Computed values

Compound	Symmetry	System	Functional	Remark	Result	measured
PdNiSi2	Pmn2_1	(010) biaxial strain, ε = -2.4%	PBEsol	-	lattice constant a 3.316 Å; lattice constant b 5.508 Å; lattice constant c 5.682 Å; density 7.082 g/cm³; mean distance to the nearest neighbour 2.318 Å; shortest distance from Ni to its first shell of neighbours 2.301 Å	-
InBP2	P-4m2	-	WC	doubtful: it includes the strain energy of another functional's geometry	formation energy 0.02 eV/atom	-
3C-SiC	-	-	rSCAN	without LO-TO splitting	highest zone-center phonon 800 cm-1	highest zone-centre phonon 797.5 cm⁻¹ (3C (zinc blende), 292 K, FTIR reflectance)
BiGaO3	Imma	-	PBEsol	-	volume 11.7 Å³/atom	-
HfSe2	Pa-3	-	HSE06	doubtful: the step to a band edge, which was taken from another method's bands, may not hold here	calculated band gap 0.62 eV	HfSe2 (P-3m1): band gap 1.13 eV (n-type)
HfCrSi	Pnma	-	PBE	-	lattice constant a 6.711 Å; lattice constant b 3.452 Å; lattice constant c 7.857 Å	-
CuGaSiO4	I2_12_12_1	at 3 gigapascals	PBEsol	-	calculated band gap 0.48 eV	-
ordered In0.75Ga0.25As	R3m	(0001) biaxial strain, ε = +1.6%	LDA	-	volume 26.7 Å³/atom	-
MgCd2SSe2	P-3m1	on the lattice of MgPb2SSe2	r²SCAN	without LO-TO splitting	highest zone-center phonon 232 cm-1	-
Sc6InN7	R-3m	at 2 gigapascals	PET-MAD-S 1.6 (machine-learned potential)	-	volume 11.3 Å³/atom	-
ZrSe2	-	sheet, +2.4% uniaxial strain along a shortest lattice vector	PBE0@PBE	-	electron affinity 4.37 eV	-
In2GaP3	Cm	(001) biaxial strain, ε = -0.5%	PBE0@PBE	-	calculated band gap 2.32 eV	-
SrB6	Pm-3m	-	PBEsol	without LO-TO splitting	highest zone-center phonon 1237 cm-1	-
Gd5Co2In4	Pbam	-	PBE+U	-	volume 24.2 Å³/atom	-
GaBP2	R3m	-	MACE-MPA-0 (machine-learned potential)	-	formation energy -0.12 eV/atom	-
MnB2	P6/mmm	-	LDA	-	density of states within about 0.4 eV of the Fermi level 0.320 states/eV per atom; largest spin moment on one atom 1.986 μB	ordered moment 2.6 μB (for Mn, 77 K)